| crystal | symmetry | case | functional | remark | result | measured |
|---|---|---|---|---|---|---|
| BaNiPH | P4/mmm | - | r2SCAN | - | theoretical E_g 0.0 eV | - |
| SrYPt₂Sb₂ | P-3m1 | - | PBEsol | - | E_f -1.0 eV per atom | - |
| RbBH4 | F-43m | gap: HSE06 | the Bethe-Salpeter equation (on r²SCAN's bands) | - | S_1 exciton binding energy (BSE) 1.723 eV; first bright exciton energy above S_1 0.000 meV; energy of the first non-dark singlet exciton relative to the lowest singlet 0.000 meV; total oscillator strength density of the lowest-lying bright exciton 8.58 per nm³; f_osc (first bright exciton, optimal polarization) 8.6 per nm³ | - |
| K₂PdH₈F₁₂ | P-1 | - | r²SCAN+rVV10 | - | formation energy ΔE_cp relative to the most competing phases 42 meV atom⁻¹ | - |
| Heusler Co₂MnSb | Fm-3m | - | r2SCAN | - | cell volume per atom 13 A^3/atom | - |
| thallium hexafluoroantimonate | R-3m | - | r²SCAN+rVV10 | - | density ρ 5.70 g/cc; formation energy ΔE_cp relative to the most competing phases 10 meV atom⁻¹; cohesive energy (E_coh) 3.80 eV per atom | - |
| Cs12Sn2Sb6O | P-3m1 | - | r²SCAN+rVV10 | - | cell volume per atom 43 A^3/atom | - |
| disodium tellurite | Cc | - | r2SCAN | - | cell volume per atom 15 A^3/atom | Na2TeO3 (P21/c): volume = 14.67 Å³/atom (diffraction) |
| Co₂TcO₆ | P-31m | - | r2SCAN | - | density ρ 6.37 g/cc; formation energy ΔE_cp relative to the most competing phases 50 meV atom⁻¹; cohesive energy (E_coh) 5.01 eV per atom; DOS(E_F) 0.36 per eV per atom | - |
| GeO2 | R3 | - | r²SCAN+rVV10 | - | E_f -1.7 eV per atom | GeO2 (phase not stated): formation enthalpy = -131.7 kcal/mol (298 K) |
| BiTeI | Pnma | - | r2SCAN | - | clamped-ion dielectric permittivity ε(∞) 10.30 | BiTeI (P3m1): electronic permittivity = 19 (in the basal plane) |
| MgZrF6 | Fm-3m | - | r2SCAN | without LO-TO splitting | highest-frequency Γ mode without LO–TO splitting 657 cm⁻¹ | - |
| strontium disilicide | P6/mmm | - | r²SCAN, from the optical spectrum | - | plasma frequency of the Drude term 5.90 eV | - |
| zinc(II) oxide | Pm-3n | - | HSE06, on the structure from r²SCAN, of the electrons alone, at long wavelengths | - | n_HSE06 1.774; Δn (HSE06) 0.000 | ZnO (hexagonal, P63mc): size of the birefringence = 0.016 (at 589 nm); ZnO (wurtzite, P63mc): refractive index = 2.029 (300 K, one of two principal indices) |
| La2O(IO3)(IO4) | Pc | - | r²SCAN+rVV10 | - | E_f -1.9 eV per atom | - |
| W₂O₃(BO₃)₂ | Pc | - | r2SCAN | - | total magnetic moment per atom 0.0 μB per atom | - |
| AuGa₂Al₃ | Cmcm | wavelength: 300, thickness: 10 | PBEsol | - | lowest plasma energy ħω_p over all polarisations 5.30 eV; middle principal plasma frequency normalised by the highest 0.99; reflectivity R(λ = 300 nm) 81 %; plasmonic FOM (−Re ε/Im ε) at 300 nm 2.56; L* 91; red–green coordinate a* 0.00 | - |
| ordered Na₀.₅Li₀.₅ZnP | P6₃mc | - | r²SCAN, of the electrons alone, at long wavelengths | - | birefringence 0.552; refractive index 2.827 | - |
| La4Si2PSe2 | P-3m1 | - | PBEsol | - | density ρ 5.88 g/cc; DOS(E_F) 0.45 per eV per atom | - |
| K₂AuSb | P6₃/mmc | - | r²SCAN+rVV10 | - | density ρ 5.36 g/cc; formation energy ΔE_cp relative to the most competing phases 114 meV atom⁻¹; cohesive energy (E_coh) 2.58 eV per atom; DOS(E_F) 0.03 per eV per atom | - |
| Cs₂Bi₂ZrO₆ | R-3m | - | HSE06 | - | theoretical min. direct gap 4.41 eV | - |
| ordered AgIn₀.₅Al₀.₅Te₂ | I-4 | - | r²SCAN+rVV10 | - | density ρ 5.66 g/cc; formation energy ΔE_cp relative to the most competing phases 0 meV atom⁻¹; cohesive energy (E_coh) 3.20 eV per atom | - |
| GaSn₂Br₅ | P2₁/c | - | r²SCAN+rVV10 with independent particles and HSE06's gap, where absorption reaches 1 per μm | 0.45 eV above the gap | threshold energy hν for an absorption coefficient of 1 per micron 3.00 eV | - |
| LuThO₃Br | P4/nmm | - | r²SCAN, of the electrons alone, at long wavelengths | - | birefringence 0.090; refractive index 2.071 | - |